First-principles data

TPSS predicts that PSrY2 in R-3m has a calculated E_gap of 0.00 eV.
CAM-B3LYP gives AlGa3P2Sb2 in C2 a calculated E_gap of 3.95 eV.
DFT (PBEsol) predicts that α-PbO2-type GeO2 in Pbcn (-1.5% biaxial strain in the (001) plane) has a calculated E_gap of 2.09 eV. Measurements on unstrained GeO2 (rutile, P42/mnm) find a band gap of 4.68 eV (10 K, optical absorption).
HSE06 hybrid DFT gives NaLiCdO2 in C2/m (+1.5% biaxial strain in the (001) plane) a calculated E_gap of 2.41 eV.
HSEsol gives PRhRu in F-43m a calculated E_gap of 0.00 eV.
HSE06+D3(BJ) predicts that I6LuSb in C2 (+2% biaxial strain in the (001) plane, other dimensions held) has a calculated E_gap of 3.02 eV.
r2SCAN+D3(BJ) predicts that HgO in P3221 (+3% biaxial strain in the (11-20) plane) (remark: doubtful) has a calculated E_gap of 1.71 eV. When unstrained HgO (montroydite, Pnma) is measured, the band gap is 1.9 eV.
r2SCAN+rVV10 predicts that Sn2MgO2Cl2 in C2/m has a calculated E_gap of 2.48 eV.